DFT results

crystal, space group, functional, remark, result, expt.
full-Heusler Fe2MnSi, -, r2SCAN0, -, Fe spin moment 2.79 Bohr magnetons; Mn spin moment 4.00 Bohr magnetons, "ordered moment 2.3 μB (L2_1 full Heusler, for Mn, neutron diffraction)"
LaPd2As2, I4/mmm, revPBE+D3, -, mean atomic volume 18.7 Å3/atom, -
orthorhombic Bi2S3, -, "vdW-DF2, under hydrostatic pressure", -, incompressibility 21 GPa, bulk modulus 36.6 GPa (pressure-volume equation of state)
As2LiSn2, R-3m, revPBE, -, compressional wave velocity vp 3.06 km s⁻¹; transverse sound velocity vt 1.58 km s⁻¹; Debye temperature 167 K, -
ClFeO, Pmmn, RPBE, it relaxed far from the starting structure, calculated bandgap energy 0.50 eV, band gap 1.9 eV
GdS3Sc, Pnma, revPBE, in its own antiferromagnetic order, net magnetization 0.00 Bohr magnetons per atom, -
FLi, Fm-3m, BLYP, -, high-frequency dielectric constant ε∞ 2.02, electronic permittivity 2
monoclinic CsH2O4P, P2_1/m, vdW-DF3-opt2, -, incompressibility 26 GPa, -